Computed values

r2SCAN run on Fe3Si in Pm-3m finished: density of states within about 0.2 eV of the Fermi level = 0.596 states/eV per atom, mean Fermi velocity = 3.907 10⁵ m/s, spin polarisation near the Fermi level = -2.15 %, largest spin moment on one atom = 2.477 μB [measured: Fe3Si (Fm-3m): ordered moment 1.2 μB (for Fe)]